Simulation summary

Ag2Al2STe2Se (space group C2) | DFT (PBEsol) | transverse sound velocity v_t of the polycrystalline aggregate: 1.778 km/s | Debye temperature derived from elastic moduli: 200.7 K
LuSbS4 (space group C2/c) | HSE06 hybrid DFT | formation energy: -0.88 eV/atom
CdBe2STe2 (space group C222) | rSCAN (remark: doubtful: it includes the strain energy of another functional's geometry) | formation energy: -0.31 eV/atom
AuCu2Zn (space group P4/mmm) | HSE06 hybrid DFT | lowest Γ-point phonon frequency excluding acoustic modes (imaginary reported as negative): 105.0 cm^-1
Ge2In2Te5 (space group P-3m1) | LAK | calculated bandgap energy: 0.00 eV
Mn2OsAl3 (space group P4/mmm) | PBEsol+SOC | magnetization M: 0.71 μB/atom
Al2CO (space group P-4m2) | RPA@r2SCAN | formation energy: -1.50 eV/atom
Ru3Zn (space group P-6m2), +2% biaxial strain in the (10-10) plane, other dimensions held | PET-OMat-S (machine-learned potential) | lowest Γ-point phonon frequency excluding acoustic modes (imaginary reported as negative): 80.35 cm^-1
1T-VS2, +2.4% uniaxial strain along [11-20] | r2SCAN+D3(BJ) | lowest Γ-point phonon frequency excluding acoustic modes (imaginary reported as negative): 97.94 cm^-1
SrMnAs (space group P4/nmm) | HSE06+D3(BJ) (remark: not the ground state; doubtful: it relaxed to a cell whose proportions differ from the given one's by over 8%) | lowest Γ-point phonon frequency excluding acoustic modes (imaginary reported as negative): 92.70 cm^-1
La3GaO (space group Pm-3m), on the lattice of La3AlO | r2SCAN meta-GGA | density of states N(E) averaged over approximately E_F ± 0.2 eV: 0.581 states/eV per atom
TiGeO4 (space group P21212) | r2SCAN meta-GGA | formation energy: -2.53 eV/atom
In2Ga2Al3N7 (space group R3m) | r2SCAN meta-GGA (remark: doubtful) | phonon thermal conductivity along the c-axis at 300 K: 28.70 W/(m·K)
body-centered cubic Ba | PET-OMAD-S (machine-learned potential) | volume per atom: 58.1 Å³/atom [measured: volume 63.44 Å³/atom (300 K, diffraction)]
Ca4PAsI2 (space group P2/m) | N12 | hole effective mass m_h* harmonically averaged over directions: 0.628 m0
Na4Br3Cl (space group Amm2) | r2SCAN meta-GGA | ρ_calc: 2.192 g/cm^3 | average nearest-neighbour interatomic distance: 2.750 Å | avg. distance from Br to its 4 NNs: 2.827 Å | avg. distance from Cl to its 4 NNs: 2.700 Å